CdZnO2 [P3m1, trigonal], under an applied pressure of 5 GPa
functional: DFT (PBEsol)
cell parameter a: 3.319 Å
c-axis lattice parameter: 16.78 Å
volumetric mass density: 6.531 g cm⁻³
average nearest-neighbour interatomic distance: 2.022 Å
minimum first-shell distance around Zn: 1.916 Å
longest Zn bond length in the first coordination shell: 1.998 Å

HfTiN [Cmmm], -1.5% biaxial strain in the (001) plane
functional: vdW-DF-C09
theoretical electronic band gap: 0.00 eV

ZnWO4 [P2/c], +4.5% shear strain between [100] and [010]
functional: HSE06@PBE
theoretical electronic band gap: 4.69 eV

Y3Sc4N7 [C2/m, monoclinic], ε_biax = -3.6% in the (001) plane, all other strains zero
functional: DFT (PBE)
average nearest-neighbour interatomic distance: 2.236 Å
minimum first-shell distance around Y: 2.309 Å
longest Y bond length in the first coordination shell: 2.396 Å

ZrSi5N8 [I-4, tetragonal]
functional: DFT (PBE)
remark: doubtful: it includes the strain energy of another functional's geometry
E_form: -0.88 eV per atom

MnPd2 [Pnma, orthorhombic], ε_biax = -1% in the (001) plane
functional: DFT (PBEsol)
DOS near EF (about ±0.4 eV): 0.574 states/eV per atom
maximum spin magnetic moment on a single atom: 3.705 μ_B
strain energy Es: 2.812 meV per atom
mean biaxial stress (tension positive): -3.138 GPa
observed: unstrained MnPd2 (orthorhombic, Pnma): ordered moment 4 μB (powder, for Mn, sample with 32 at% Mn, neutron diffraction)

NaCl-type yttrium arsenide
functional: DFT (PBEsol)
average volume per atom: 23.7 Å³ per atom
observed: volume 24.21 Å³/atom (diffraction)

SiH [P-3m1, trigonal], ε_biax = -3% in the (0001) plane
functional: r2SCAN+D3(BJ)
remark: doubtful
c-axis lattice parameter: 5.085 Å
observed: unstrained SiH (P-3m1): a = 3.83, c = 5.4 Å (diffraction)

ScB2N3 [Fmm2]
functional: rev-vdW-DF2
DOS near EF (about ±0.2 eV): 0.260 states/eV per atom

molybdenum diselenide, isolated sheet, in the NbSe2 lattice
functional: DFT (PBE)
theoretical electronic band gap: 0.97 eV

TaNb4N5 [R-3m, rhombohedral], under an applied pressure of 12 GPa
functional: DFT (PBEsol)
relative change in volume ΔV/V0: -3.252 %

spinel cadmium aluminum selenide
functional: DFT (PBE)
bulk modulus: 63 GPa
observed: CdAl2Se4 (tetragonal, chalcopyrite type, I-4): bulk modulus 52.1 GPa (Birch-Murnaghan fit)

betaII-lithium orthovanadate, under uniaxial strain of +1.6% in the [010] direction, other dimensions fixed
functional: DFT (PBE)
strain energy Es: 0.693 meV per atom
applied uniaxial stress (σ > 0 for tension): 1.752 GPa

Hf3Mo3Sn2 [R32, rhombohedral]
functional: MS2
DOS near EF (about ±0.2 eV): 0.956 states/eV per atom

NbWS3Se [P3m1, trigonal]
functional: DFT (r2SCAN)
remark: doubtful: it includes the strain energy of another functional's geometry
E_form: -0.99 eV per atom

Ga4Sb3Bi [Cm, monoclinic], ordering with Cm symmetry, 46% of pairs unlike
functional: PET-OMat-S+D3(BJ) (machine-learned potential)
Voigt–Reuss–Hill shear modulus: 25.65 GPa
Hill-averaged Young's modulus: 65.06 GPa
maximum phonon frequency at Γ (simulation cell): 214.7 cm^-1
energy difference ΔE with respect to the Pm ordered configuration: -0.590 meV per atom

GaAl2N3 [P63mc]
functional: DFT (PBE)
remark: doubtful: it includes the strain energy of another functional's geometry
configurational energy relative to the ordered P3m1 structure containing 17% unlike pairs: 0.915 meV per atom

WTeO6 [P4/mbm, tetragonal]
functional: DFT (PBEsol)
average volume per atom: 13.1 Å³ per atom

BSb [P3m1]
functional: rev-vdW-DF2
remark: without LO-TO splitting
highest optical phonon frequency at Γ: 562 cm^-1

LaSc2AlN4 [P2/m, monoclinic]
functional: DFT (r2SCAN)
Voigt–Reuss–Hill shear modulus: 94.54 GPa
Hill-averaged Young's modulus: 239.4 GPa
Poisson's ratio (Hill): 0.266
polycrystalline longitudinal elastic wave velocity vl: 7.653 km/s
vt (polycrystal): 4.321 km/s

TiNbCo4 [F-43m, cubic]
functional: DFT (LDA)
magnetic moment per atom: 0.00 μB/atom

CaSrTi2O6 [P4/mmm, tetragonal]
functional: DFT (PBEsol)
E_form: -3.24 eV per atom

1T-HfS2 [P-3m1]
functional: PBE+D3(BJ)
cell parameter a: 3.598 Å
c-axis lattice parameter: 5.756 Å
volumetric mass density: 6.243 g cm⁻³
average nearest-neighbour interatomic distance: 2.536 Å
minimum first-shell distance around Hf: 2.536 Å
longest Hf bond length in the first coordination shell: 2.536 Å
observed: a = 3.63, c = 5.86 Å (hexagonal), density 6 g/cm³ (hexagonal)

ZrPtSSe3 [P3m1, trigonal]
functional: rev-vdW-DF2
remark: doubtful: so small a gap may close between the k-points
theoretical electronic band gap: 0.03 eV

In3AlGa2Sb6 [P31m, trigonal]
functional: PET-OMat-S (machine-learned potential)
E_form: -0.11 eV per atom

GaScAl2O6 [R3, rhombohedral]
functional: GW (G0W0@PBE)
theoretical electronic band gap: 6.88 eV

CuPt-ordered InGaAs2 [R3m, rhombohedral]
functional: PET-OMAD-S (machine-learned potential)
remark: without LO-TO splitting
highest optical phonon frequency at Γ: 240 cm^-1

alpha-cristobalite silica, under an applied pressure of 3 GPa
functional: DFT (PBEsol)
relative change in volume ΔV/V0: -15.78 %

GeSnSi4N8 [P1, triclinic], +1.2% uniaxial deformation along [100]
functional: GFN1-xTB (tight binding)
strain energy Es: 1.169 meV per atom
applied uniaxial stress (σ > 0 for tension): 2.784 GPa

inverse perovskite Ti3InN, +1.5% uniaxial deformation along [110]
functional: vdW-DF-cx
minimum optical phonon frequency ω_min at the Γ point (imaginary modes negative): 153.2 cm^-1

Cu2ZnTiS4 [I-42m, tetragonal]
functional: DFT (PBEsol)
remark: doubtful
mean electronic dielectric constant ε∞: 11.44

wurtzite zinc oxide [P6_3mc, hexagonal]
functional: PBE+D3(BJ)
theoretical smallest valence-to-conduction band gap at the same k-point: 0.751 eV
observed: band gap 3.2 eV (300 K)